With PBE+D4, we obtain for Al₂PSb (P4̄m2, tetragonal) a C33 of 101.3 GPa, a C44 of 47.17 GPa, a Poisson's ratio (Hill) of 0.265, an empirical Vickers hardness estimate of 5.690 GPa, a longitudinal wave velocity of the polycrystalline aggregate of 5.787 km/s and a polycrystalline shear wave velocity of 3.273 km/s. Calculations on rutile HfO₂ with r2SCAN+D3(BJ)-ATM yield a C33 of 491.6 GPa, a C44 of 109.5 GPa and a Poisson's ratio (Hill) of 0.296. Measurements on HfO2 (phase not stated) find a Poisson's ratio of 0.2. Calculations on Pb₃SSeTe (P3m1, trigonal) with DFT (LDA) yield a C33 of 80.91 GPa, a C44 of 52.84 GPa, a Poisson's ratio (Hill) of 0.269, a longitudinal wave velocity of the polycrystalline aggregate of 3.494 km/s, a polycrystalline shear wave velocity of 1.965 km/s and a ΘD (elastic) of 212.8 K. Calculations on GaAl2Sb3 (P3m1) with DFT (LDA) yield a C33 of 112.0 GPa and a C44 of 29.25 GPa. Calculations on Cu₂InAlO₄ (P3̄m1, trigonal) with DFT-PBE yield a C33 of 407.4 GPa, a C44 of 25.45 GPa, a Poisson's ratio (Hill) of 0.349, a longitudinal wave velocity of the polycrystalline aggregate of 5.944 km/s, a polycrystalline shear wave velocity of 2.864 km/s and a ΘD (elastic) of 416.2 K. With rev-vdW-DF2, we obtain for 2H-WSe₂ a C33 of 49.85 GPa, a C44 of 17.14 GPa and a Poisson's ratio (Hill) of 0.201. As measured, WSe2 (2H, P63/mmc) has a C33 of 52.1 GPa (few layers, 300 K, Raman spectroscopy with linear chain analysis) and a C44 of 18.6 GPa (few layers, 300 K, Raman spectroscopy with linear chain analysis).